Computed values

tetragonal Ni5MnCoFe7 [P4mm] | GGA-PBEsol (remark: doubtful) | density: 8.892 g/cm³ | mean distance to the nearest neighbour: 2.455 Å | lattice constant a: 2.458 Å | lattice constant c: 24.66 Å | mean distance from the Mn site to its 12 nearest neighbours: 2.455 Å
monoclinic Nb4Ti4Si5Ge3 [Pm] | PET-OMat-S (machine-learned potential) | lowest optical phonon at the zone centre (negative if imaginary): 27.30 cm⁻¹
hexagonal MgO [P63/mmc] | GGA-PBEsol (remark: without LO-TO splitting) | top optical phonon: 671 cm-1; vs experiment: MgO (rocksalt, Fm-3m): highest zone-centre phonon = 401 cm⁻¹ (powder, IR absorption)
rhombohedral ordered In0.8Al0.2P [R3m] | DFT-LDA | energy of formation: -0.3 eV/atom
cubic SnSiO3 [Pm-3m] | MACE-MPA-0 (machine-learned potential) | lowest optical phonon at the zone centre (negative if imaginary): -82.52 cm⁻¹
tetragonal ordered Al0.5Ga0.5N [P4/mmm], uniaxial [110] strain of -0.5% | PBE+D3 | theoretical smallest direct gap: 2.104 eV
cubic SrFCl [F-43m] | HSE | theoretical band gap: 7.8 eV
rhombohedral CrAgSe2 [R3m], collinear AFM, moments changing sign from one (10-11) plane to the next | GGA-PBEsol | density: 6.603 g/cm³ | mean distance to the nearest neighbour: 2.501 Å
TiO2-II [Pbcn] | GW (G0W0@PBE) | theoretical band gap: 4.1 eV; vs experiment: TiO2 (Pbcn): band gap = 3.18 eV (powder, nanostructure, valence-loss EELS and UV-VIS diffuse reflectance)
trigonal Nb3Ta3C2As4 [P-3m1] | DFT-LDA | theoretical band gap: 0.0 eV
tetragonal FeMn [P4/mmm], -4.5% biaxial strain parallel to (100) | PET-OMat-S (machine-learned potential) | volume: 10 Å³/atom
orthorhombic SnZrO4 [Cmmm] | GGA-PBE (remark: without LO-TO splitting) | top optical phonon: 722 cm-1